Calculated properties

Cd₂Zn₄S₃Se₃ (space group P3m1), +1% isotropic strain within the (10-10) plane | mTASK | calculated electronic band gap 2.29 eV
KTe (dipotassium ditelluride) (space group Pbam), -1.6% isotropic strain within the (001) plane | PET-MAD-S 1.6 (machine-learned potential) | atomic volume 34.8 Å^3/atom; vs observed: unstrained KTe (P63/mmc): volume 42.70 Å³/atom (diffraction)
MgVI₄ (space group P2/m) | PBEsol+SOC | largest single-site spin moment (m_max) 2.609 μ_B | maximum absolute m_orb over all atomic sites 0.031 μ_B
TiRhCuAl (space group F-43m) | HSE (remark: without LO-TO splitting) | highest Γ-point phonon frequency 297 cm^-1
V₄ZnCuC₂ (space group P-6m2) | SOGGA11 | atomic volume 12.4 Å^3/atom
Ga2AlN3 (space group P3m1), +3% uniaxial strain along [0001] | r²SCAN | lattice parameter a 3.139 Å | length of lattice vector c 7.958 Å | ρ_calc 5.096 g/cm^3 | mean nearest-neighbour distance 1.933 Å | smallest first-neighbour distance of nitrogen 1.917 Å | longest N–neighbour distance in the first coordination sphere 2.001 Å
Sr₃AlO (space group Pm-3m), in the unit cell of Sr₃InO | vdW-DF3-opt2 | DOS within ~0.2 eV of EF 1.012 states/eV per atom
Hg₃ZnSeTe₃ (space group Pmm2) | Stillinger-Weber (force field) (remark: without LO-TO splitting) | highest Γ-point phonon frequency 260 cm^-1
Al₆P₅As (space group P-4m2), in the unit cell of Ga₆P₅As | B3PW91 | calculated minimum direct band gap 2.674 eV
CrMo₂Ru₆Si₃ (space group Immm) | GGA-PBEsol | ρ_calc 9.774 g/cm^3 | mean nearest-neighbour distance 2.522 Å | lattice parameter a 4.254 Å | b-axis lattice constant 5.788 Å | length of lattice vector c 12.90 Å | average Ru-site bond length (14 nearest neighbors) 2.755 Å
LuInSi₂O₇ (space group C2) | MACE-MPA-0 (machine-learned potential) | lowest optical phonon frequency at Γ (imaginary shown as negative) 99.04 cm^-1
CoNi₃Si₈ (space group Pm-3m), uniaxially strained by -1.5% along [110] | GGA-PBEsol | calculated electronic band gap 0.00 eV
YCu3Zn2 (space group Cmmm) | GGA-PBEsol | E_form -0.28 eV/atom
α-zinc pyrovanadate, shear strain of +2.25% between the [010] and [100] directions | HSE | calculated electronic band gap 4.03 eV
BaMg2PtSi (space group I4mm) | r²SCAN-L | atomic volume 23.2 Å^3/atom
In₃Al₂Sb₂As₃ (space group R3m) | HSE | atomic volume 28.7 Å^3/atom
In₃Te₄ (space group R-3m), uniaxially strained by -0.75% along [1-100] | HSE06+D3(BJ) | calculated electronic band gap 0.00 eV
LiSi (space group P3m1) | vdW-DF-cx | DOS within ~0.2 eV of EF 0.130 states/eV per atom
Cu₂TlBSe₄ (space group I-4) | r²SCAN | highest phonon frequency at q = 0 for the cell used in the calculation 509.1 cm^-1 | enthalpy of mixing ΔH_mix from the I-42d end members CuBSe₂ and CuTlSe₂ 36.19 meV/atom
α-Al₄SiC₄, -1.5% isotropic strain within the (0001) plane | DFT-LDA | calculated minimum direct band gap 1.792 eV; vs observed: unstrained Al4SiC4 (hexagonal wurtzite-type Al4SiC4, P63mc): smallest direct gap 3.2 eV (phase modulated spectroscopic ellipsometry)
Mg₂PtPd (space group P4/mmm) | GGA-PBEsol | θD from the mean sound velocity 318.4 K
RbLiWO₄ (space group I-4) | HSE | lowest optical phonon frequency at Γ (imaginary shown as negative) 57.92 cm^-1
NiPdZn₂As₂ (space group P-4m2), uniaxially strained by +0.75% along [100] | HSE12s | calculated electronic band gap 0.00 eV
MoSe₃ (molybdenum triselenide) (space group P2₁/c) | r²SCAN | lowest optical phonon frequency at Γ (imaginary shown as negative) 31.30 cm^-1